r²SCAN+rVV10 gives KHBOF3 (space group P21) a volume per atom of 11.8 Å^3/atom.
Measurements on Sr2Si (Pnma) find a volume of 33.35 Å³/atom (diffraction). r²SCAN predicts that cubic Sr₂Si has a volume per atom of 37.0 Å^3/atom.